rVV10 gives SiTe (Cmc21) a volume of 29 Å³/atom.
r²SCAN+D3(BJ) gives Zr3S2Te4 (R3, No. 146) a volume of 29 Å³/atom.
r²SCAN gives FrTlCl3 (Fm-3m, No. 225) a volume of 35 Å³/atom.
In the lab, CaTa2O6 (Pnma) shows a volume of 12.41 Å³/atom (diffraction). GGA-PBEsol gives calcium metatantalate (C2/m, No. 12) a volume of 14 Å³/atom.
GGA-PBEsol gives ordered Cs0.5K0.5ScTe2 (C2/m, No. 12) a volume of 33 Å³/atom.
PET-MAD-S 1.6+D3(BJ) (machine-learned potential) predicts that MgCuP (P63mc) has a volume of 14 Å³/atom.
GGA-PBEsol gives Sn5HgSe6 (C2/m, No. 12) a volume of 26 Å³/atom.
r²SCAN predicts that CsSnSb (C2/m) has a volume of 42 Å³/atom.
PET-OMat-S (machine-learned potential) predicts that HfZn2Ga2 (Cmcm) has a volume of 17 Å³/atom.
r²SCAN gives La6InSn2 (P-62m) a volume of 34 Å³/atom.
GGA-PBEsol gives Cs4HF2Br (Pmmm) a volume of 33 Å³/atom.
HSE06 gives IrRhGa8Al2 (I422, No. 97) a volume of 17 Å³/atom.
SevenNet-l3i5 (machine-learned potential) gives K2HfHF5 (Amm2) a volume of 14 Å³/atom.
Experiment gives AgFeO2 (R-3m) a volume of 12.39 Å³/atom (diffraction). GGA-PBEsol gives AgFeO2 (C2/c) a volume of 11 Å³/atom.
PET-OMat-S (machine-learned potential) gives VRhNiZn (P4mm, No. 99) a volume of 13 Å³/atom.
GGA-PBEsol gives BiAsS3 (Pnma, No. 62) (remark: doubtful: it relaxed to a cell whose proportions differ from the given one's by over 8%) a volume of 23 Å³/atom.